DFT results

Task: estimate the LDA result for fcc Ir (Fm-3m).
Answer: near-Fermi-level density of states (DOS, window half-width ≈ 0.2 eV) 0.890 states/eV per atom and average electron speed at the Fermi level 8.077 10⁵ m/s

Task: estimate the PBEsol on HSE06 bands + SOC result for AlB2N3 (No. 119) (+0.8% biaxial strain parallel to (001)).
Answer: mean mobility of electrons over crystal directions at 300 K 544.8 cm²/Vs, mean mobility of electrons parallel to the strained plane at T = 300 K 561.5 cm²/Vs, electron drift mobility at 300 K, perpendicular to the strain plane 511.4 cm²/Vs, isotropically averaged hole mobility (T = 300 K) 75.54 cm²/Vs, mean in-plane hole mobility at 300 K (plane of strain) 80.16 cm²/Vs and component of the hole mobility tensor normal to the strained plane at 300 K 66.29 cm²/Vs

Q: What does r²SCAN give for B2 PdCu?
A: The electrical resistivity at 300 K is 3.7 μΩ·cm.
In experiments on it, the resistivity is 5.48 μΩ cm (polycrystal, 295 K, resistometry).

Task: estimate the PBEsol result for beta-Sn (I41/amd) (+4.5% biaxial strain in the (001) plane).
Answer: strain along the (001) plane normal -2.669 %

Q: What does EAM (force field) give for AgCuTi (No. 156)?
A: The B0 is 110 GPa.

Task: estimate the TASK result for rock-salt BaSe (Fm-3m) (-0.5% uniaxial strain along [110]) (remark: doubtful).
Answer: average electron effective mass 0.41 m₀

Q: What does PET-OMat-S (machine-learned potential) give for YGa2 (No. 191)?
A: The G_Hill is 48.98 GPa, the isotropic Young's modulus in the Voigt–Reuss–Hill (VRH) scheme is 118.2 GPa, the C11 is 162.3 GPa, the C12 is 46.79 GPa, the C13 is 40.82 GPa and the C33 is 71.39 GPa.

Task: estimate the LDA result for Al2AsSb (No. 115).
Answer: average electron effective mass 0.12 m₀